Formula	Symmetry	System	Functional	Theoretical direct band gap [eV]	experiment
NaLaTi2O6	I-42m	-2.4% biaxial strain in the (001) plane	hybrid DFT (HSE06)	3.633	-
Pb₂SSe	P3̄m1, #164	-	hybrid DFT (HSE06)	1.736	PbS0.5Se0.5 (alloy, Fm-3m): band gap = 0.33 eV (300 K)
high quartz (silicon dioxide)	-	+2% equibiaxial strain in (101̄0)	HSE06@PBE	7.556	unstrained SiO2 (P42/mnm): optical gap = 8.75 eV (single crystal, 290 K, optical absorption threshold)
scandium indium nitride ScInN₂	R3̄m, #166	-	DFT (PBEsol)	1.447	-
scandium indium nitride Sc₅In₂N₇	C2/m, #12	C2/m configuration, 33% heteroatomic pairs	PBE0	2.700	-
Sc2GaAl2N5	R3m	on the lattice of In2GaAl2N5	DFT (LDA)	2.814	-
ZrS2	-	sheet, +2% uniaxial strain along a shortest lattice vector	hybrid DFT (HSE06)	2.489	-
hafnium zirconium titanium oxide HfZrTi₂O₈	C222, #21	under uniaxial strain of +2% in the [010] direction	PBE0	4.544	-
lutetium yttrium scandium oxide LuYSc₂O₆	R32, #155	with the lattice vectors of LaYSc₂O₆	DFT (PBE)	3.355	-
indium aluminum nitride InAlN₂	P3m1, #156	under uniaxial strain of +1% in the [0001] direction	GW (G0W0 from PBE)	1.680	Al0.5In0.5N (alloy, wurtzite, P63mc): optical gap = 2.56 eV (film, sputtered on sapphire, degenerate n-type 10^20-10^21 cm-3, Burstein-Moss shifted)
tantala (Ta₂O₅)	Cmmm, #65	-	DFT (PBEsol)	2.731	Ta2O5 (Amm2): band gap = 4.0 eV (powder, diffuse reflectance)
MoSe₂Te₂W	P3m1, #156	under 1 GPa	HSE06@PBE	1.797	-
alpha-lithium nitride	-	-1.5% equibiaxial strain in (101̄0)	PBE0	3.071	-
tin silicide SnSi₃	P3m1, #156	+1.6% equibiaxial strain in (0001)	hybrid DFT (HSE06)	0.365	-
Ge₂N₄Si	Pm, #6	-	DFT (PBE)	2.936	-
magnesium zinc oxide MgZnO₂	P3̄m1, #164	under uniaxial strain of -2.4% in the [112̄0] direction	r2SCAN+D3(BJ)-ATM	2.630	MgZnO2 (alloy, P63mc): band gap = 4.5 eV (film)
AlGa2N3	Cmcm	-	HSE06@PBE	2.948	AlGa2N3 (alloy, P63mc): band gap = 4.09 eV (film, photoluminescence peak)
aluminum tantalum niobium oxide Al₂TaNbO₈	Cm, #8	-2% equibiaxial strain in (001)	HSE06@PBE	5.385	-
Ge₂SeTe	R3̄m, #166	-	GW (G0W0 from PBE)	0.192	-
Cd₄SSe₂Te	Pmm2, #25	+2% axial strain along [010] at fixed cross-section	revPBE	0.566	-
sodium cadmium arsenide Na₅Cd₂As₃	I4/mmm, #139	-	DFT (r2SCAN)	0.564	-
mercury zinc sulfide HgZn₃S₄	P3m1, #156	[11̄00]–[112̄0] shear strain: +3.38%	HSE06@PBE	1.674	-
C₃Si₂Ti	P3m1, #156	-	DFT (PBEsol)	1.165	-
AlB₂N₂P	P3m1, #156	-	GW (G0W0 from PBE)	2.236	-